First-principles data

Calculations on orthorhombic Bi2Se3 [Pnma] with vdW-DF-cx yield a theoretical band gap of 0.82 eV. In the lab, Bi2Se3 (tetradymite, R-3m) shows a band gap of 0.27 eV (298 K).

Calculations on ordered MoTe1.5S0.5 [P-6m2] with r²SCAN+rVV10 yield a theoretical band gap of 0.00 eV.

With HSE06, we obtain for Ti3Mg2O8 [P63mc] a theoretical band gap of 4.40 eV.

Calculations on GaSi2C4P [I-42m] with r²SCAN yield a theoretical band gap of 2.07 eV.

With HSE06, we obtain for Cd2P5 [F-43m] a theoretical band gap of 1.45 eV.

With HSE06, we obtain for Pd7Se [Fm-3m] a theoretical band gap of 0.00 eV.

Calculations on HgMgSi2P4 [I-4] with r²SCAN+rVV10 yield a theoretical band gap of 1.76 eV.

Calculations on SnSc16Si15O56 [R-3m] with HSE06 yield a theoretical band gap of 5.53 eV.

Calculations on CdF2 (cadmium fluoride) [P42/mnm] with HSE06 yield a theoretical band gap of 4.97 eV. In the lab, CdF2 (Fm-3m) shows an optical gap of 8.0 eV (reflection spectroscopy).

Calculations on GaNi3Sb [P-6m2] with r²SCAN yield a theoretical band gap of 0.00 eV.

With r²SCAN, we obtain for Cu11La12Sb16 [P-4] a theoretical band gap of 0.00 eV.

Calculations on RhIn8Ag7Cs16Cl48 [Fm-3m] with HSEsol yield a theoretical band gap of 1.36 eV.